formula & symmetry & case & functional & remark & calculated E$_{g}$ [eV] & experiment \\
\hline
(100) Ga$_{3}$As$_{2}$P surface & I-4m2 & film 4.0 angstroms in thickness & DFT (LDA) & - & 1.5 & - \\
Hf2S3O & P21 & (001) surface, 19.7 Å film & HSE06@PBE & - & 2.4 & - \\
InScN$_{2}$ & - & slab model of the (010) surface, approx. thickness: 8 Å, orientation: {110} (parent cubic basis) & DFT-r2SCAN & doubtful: the gap is so narrow that the bands may be crossed or inverted & 0.1 & - \\
ZnCdSSe & P3m1 & - & HSE06@PBE & - & 1.4 & Cd0.5Zn0.5S0.5Se0.5 (wurtzite, P63mc): band gap = 2.45 eV (film, 300 K, optical transmission) \\
(100) Pt$_{2}$GeSi surface & Pmn2$_{1}$ & film 9.1 angstroms in thickness & RPBE & - & 0.0 & - \\
AlIn2GaP4 & P-42m & - & GW (G0W0 from PBE) & - & 1.9 & Al0.25Ga0.25In0.5P (alloy, F-43m): band gap = 2.25 eV (disordered alloy, at direct-indirect crossover composition) \\
cubic AlN & F-43m & - & PBEsol0 & - & 5.2 & band gap = 5.34 eV (zinc blende, indirect) \\
InAlSc$_{6}$N$_{8}$ & Pm & - & B3LYP & - & 2.1 & - \\
MoSeS & P-3m1 & 2D sheet, 2-layer slab & HSE06@PBE & - & 1.7 & MoSeS (P3m1): band gap = 1.96 eV (film, 1 layer, 13 K, scanning tunnelling spectroscopy) \\
(001) AuNa$_{2}$KO$_{2}$ surface & Pnnm & film 4.0 angstroms in thickness & DFT-PBE & - & 1.4 & - \\
RuWO$_{4}$ & Cmmm & - & DFT-r2SCAN & - & 0.0 & - \\
PbSeO$_{3}$ & P2$_{1}$/m & - & HSE06@PBE & - & 3.9 & band gap = 3.17 eV \\